{"compound": "Ni6HfGe6", "space_group": "P6/mmm", "method": "r²SCAN", "volume per atom [Å³/atom]": 13.2}
{"compound": "BiSbSi3S9", "space_group": "P6_3", "method": "r²SCAN", "volume per atom [Å³/atom]": 26.7}
{"compound": "ordered Cd0.5Zn0.5GeAs2", "space_group": "I-4", "method": "HSEsol", "volume per atom [Å³/atom]": 23.3}
{"compound": "pyrite IrS2", "method": "GGA-PBEsol", "volume per atom [Å³/atom]": 15.2, "measured": "IrS2 (Pnma): volume = 16.54 Å³/atom (diffraction)"}
{"compound": "Sc3As2S", "space_group": "Immm", "method": "GGA-PBEsol", "volume per atom [Å³/atom]": 18.9}
{"compound": "Fe8Mn3Si5", "space_group": "Pm-3m", "method": "GGA-PBEsol", "volume per atom [Å³/atom]": 10.4}
{"compound": "SnInZr", "space_group": "Cmcm", "method": "GGA-PBEsol", "volume per atom [Å³/atom]": 22.1}
{"compound": "ordered BaIn0.5Ga0.5Bi", "space_group": "Pm", "method": "GGA-PBEsol", "volume per atom [Å³/atom]": 34.3}
{"compound": "PtNi3La2Si3Ge", "space_group": "P-4m2", "method": "GGA-PBEsol", "volume per atom [Å³/atom]": 16.4}
{"compound": "AuPdNiTa", "space_group": "F222", "method": "r²SCAN", "volume per atom [Å³/atom]": 14.8}
{"compound": "Sn2Au2LaBa", "space_group": "P-3m1", "method": "PET-OMat-S (machine-learned potential)", "volume per atom [Å³/atom]": 29.1}
{"compound": "PbGaIO6", "space_group": "P312", "method": "r2SCAN+rVV10", "volume per atom [Å³/atom]": 13.7}
{"compound": "IrRh", "space_group": "Pmmn", "method": "SevenNet-l3i5 (machine-learned potential)", "volume per atom [Å³/atom]": 14.4}
{"compound": "GeCSi6", "space_group": "Cmm2", "method": "GGA-PBEsol", "volume per atom [Å³/atom]": 18.7}
{"compound": "PdRhScY", "space_group": "Imm2", "method": "r²SCAN", "volume per atom [Å³/atom]": 19.0}
{"compound": "BaSb2B2O7", "space_group": "R32", "method": "PBEsol+D3(BJ)", "volume per atom [Å³/atom]": 13.4}